Simulation summary

Crystal & Symmetry & System & Theory & Remark & Result & measured \\
\hline
rhombohedral AlGaO₃ & R3m & - & LDA & - & theoretical min. direct gap 1.879 eV & AlGaO3 (alloy, R-3c): band gap = 6.45 eV (film, XPS energy-loss onset) \\
beta-brass (CuZn) & - & (111) biaxial strain, ε_∥ = +2%, ε_⊥ = 0 & PBE & - & mean density of states in a window of roughly ±0.2 eV centred on E_F 0.249 states/eV per atom; average v_F 12.87 10⁵ m/s & - \\
AuGa2 & Fm-3m & +2.4% uniaxial strain along [001], other dimensions held & WC & - & mean density of states in a window of roughly ±0.2 eV centred on E_F 0.318 states/eV per atom; average v_F 11.26 10⁵ m/s; strain energy 3.552 meV atom⁻¹; tension-positive uniaxial stress 2.318 GPa & - \\
rhombohedral MgSe₂Zn & R3̄m & - & r²SCAN & - & formation enthalpy -0.97 eV per atom & - \\
hexagonal MoP & - & at p = 8 GPa & PBEsol & - & mean atomic volume 13.7 Å³/atom & MoP (P-6m2) at ambient pressure: volume = 14.35 Å³/atom (diffraction) \\
cubic ILi & Fm3̄m & - & PET-OMAD-S (machine-learned potential) & - & G_Hill 14.98 GPa; aggregate Young's modulus Y (VRH) 36.54 GPa; C11 42.14 GPa; C12 11.52 GPa; C44 14.76 GPa; highest Γ-point phonon frequency of the simulation cell 179.1 cm⁻¹ & shear modulus = 10.89 GPa (NaCl structure, polycrystal, 298 K, Voigt-Reuss-Hill average of single-crystal constants, from single-crystal elastic constants), Young's modulus = 27.45 GPa (NaCl structure, polycrystal, 298 K, Voigt-Reuss-Hill average of single-crystal constants, from single-crystal elastic constants), C11 = 28.5 GPa (NaCl type, 298 K, adiabatic), C12 = 14 GPa (300 K), C44 = 13.5 GPa (rock salt, single crystal) \\
hcp Zn & P6₃/mmc & - & PBEsol & - & product of resistivity and electron mean free path along the c direction 7.546 10⁻¹⁶ Ω m² & - \\
θ-TaN & P-6m2 & - & PBEsol & - & mean density of states in a window of roughly ±0.2 eV centred on E_F 0.035 states/eV per atom & - \\
tetragonal AlAs₂B & P4̄m2 & - & PET-OMAD-S (machine-learned potential) & doubtful: the cell and its end members may not have kept one structure & mixing enthalpy with respect to F4̄3m AlAs and F4̄3m BAs 208.0 meV atom⁻¹ & - \\
TeZn & - & +1% uniaxial deformation along [111] & bond-order (force field) & - & strain energy 0.582 meV atom⁻¹; tension-positive uniaxial stress 0.685 GPa & - \\
tetragonal Al₃CoNiPt & P4mm & - & PBE & - & mean density of states in a window of roughly ±0.2 eV centred on E_F 0.487 states/eV per atom & - \\
orthorhombic GaInN₄Sc₂ & Cmmm & - & AM05 & - & theoretical bandgap energy 0.63 eV & - \\
cubic Ba₂MgSe₆W & Fm3̄m & - & PBEsol & - & polycrystalline P-wave velocity 3.579 km/s; polycrystalline shear wave velocity 1.612 km/s; elastic Debye temperature θ_D 183.0 K & - \\
trigonal Si₂Sn₂Sr & P3̄m1 & - & PBEsol & - & product of resistivity and electron mean free path along the c direction 59.76 10⁻¹⁶ Ω m² & - \\
hcp Hf & P6₃/mmc & strained +3% in shear between [0001] and [112̄0] & PET-OMat-S (machine-learned potential) & - & strain energy 3.130 meV atom⁻¹; shear stress 1.518 GPa & - \\
rhombohedral As₂K₄Zn & R3̄m & +1% biaxial strain parallel to (0001) & LDA & without LO-TO splitting & highest-frequency Γ mode without LO–TO splitting 336 cm⁻¹ & - \\
vacancy-ordered double perovskite Cl₆PtRb₂ & - & - & HSE06@PBE & - & theoretical bandgap energy 3.23 eV & - \\
wurtzite SZn & - & +1% uniaxial deformation along [0001], cell otherwise fixed & PBEsol & - & lowest Γ-point phonon frequency excluding acoustic modes (imaginary reported as negative) 69.96 cm⁻¹ & - \\
trigonal Al₃As₂P & P3m1 & -2% biaxial strain parallel to (101̄0) & PET-OMat-S+D3(BJ) (machine-learned potential) & - & average lattice thermal conductivity at 300 K 45.85 W/m-K; κ_lat ⊥ c at 300 K 50.59 W/m-K; c-axis κ_lat at 300 K 36.37 W/m-K; directionally averaged lattice thermal conductivity at 300 K without isotope scattering 45.85 W/m-K & - \\
TiRu & Pm-3m & on the lattice of ZrRu & PBEsol & - & electron-phonon coupling parameter 0.179; electronic MFP λ_e (T = 300 K) 21.20 nm & - \\
cubic BiK₃ & Fm3̄m & - & PBEsol & without LO-TO splitting & highest-frequency Γ mode without LO–TO splitting 112 cm⁻¹ & - \\
rock-salt CaTe & - & +2% biaxial strain parallel to (001) & HSE06@PBE & - & theoretical bandgap energy 2.42 eV & unstrained CaTe (Fm-3m): optical gap = 4.1 eV \\
trigonal AuCu₂Y₃ & P3̄m1 & - & PBEsol & - & volumetric mass density 7.806 g/cm^3; average nearest-neighbour interatomic distance 2.941 angstrom; unit-cell edge length a 4.904 angstrom; c-axis lattice parameter 6.034 angstrom; average bond length from Cu to its 8 closest atoms 3.005 angstrom; average bond length from Au to its 8 closest atoms 3.015 angstrom & - \\
C15 LaNi₂ & Fd3̄m & - & PET-OMAD-S (machine-learned potential) & - & polycrystalline P-wave velocity 4.057 km/s; polycrystalline shear wave velocity 1.766 km/s; elastic Debye temperature θ_D 236.8 K & - \\